DFT results

| compound | symmetry | theory | result | experiment |
|---|---|---|---|---|
| PbK2H2S3 | P1, No. 1 | r2SCAN+rVV10 | theoretical least direct gap 2.63 eV | - |
| InKO2 | R-3m, No. 166 | HSE | theoretical least direct gap 3.87 eV | - |
| ZrCuNaS3 | Cmcm, No. 63 | HSE | theoretical least direct gap 1.42 eV | band gap = 1.4 eV (powder, diffuse reflectance) |
| AlKHF3 | Cm, No. 8 | HSE | theoretical least direct gap 7.66 eV | - |
| Na2KB3O6 | Cc, No. 9 | HSE | theoretical least direct gap 5.98 eV | - |
| chalcopyrite In0.5Al0.5As | - | HSE | theoretical least direct gap 1.58 eV; density 4.76 g/cm³; energy above competing phases 2 meV/atom | - |
| rhombohedral GeSe | - | HSE | theoretical least direct gap 0.70 eV | GeSe (Pnma): smallest direct gap = 1.15 eV (single crystal, room-temperature absorption) |
| SrSbSe2Br | P2_12_12_1, No. 19 | r2SCAN+rVV10 | theoretical least direct gap 1.54 eV | - |
| smithsonite (ZnCO3) | R-3c | HSE | theoretical least direct gap 6.82 eV; density 4.40 g/cm³ | density = 4.4 g/cm³ (hexagonal, 293 K) |
| Y4N2S3 | C2/m | HSE | theoretical least direct gap 2.34 eV | - |
| InCa2S2Br3 | C2/m, No. 12 | r²SCAN | theoretical least direct gap 2.31 eV | - |
| RbNaGe2I6 | R3 | HSE | theoretical least direct gap 2.51 eV; theoretical band gap with spin-orbit coupling 2.38 eV | - |
| ZnNa2S2 | Ibam, No. 72 | HSE | theoretical least direct gap 3.63 eV | - |
| TaSrO3F | Cmc2_1, No. 36 | HSE | theoretical least direct gap 5.97 eV | - |
| SrMg5As4 | P-3m1 | HSE | theoretical least direct gap 1.94 eV | - |
| In2ZnS4 | R3m, No. 160 | HSE06+D3 | theoretical least direct gap 1.24 eV; density 4.55 g/cm³; energy above competing phases 86 meV/atom | In2ZnS4 ((III)a layered polytype, R3m): density = 4.42 g/cm³; In2ZnS4 (hexagonal, P63mc): optical gap = 2.44 eV (powder, hydrothermal flower-like particles about 1 um across, approximate value, UV-vis diffuse reflectance) |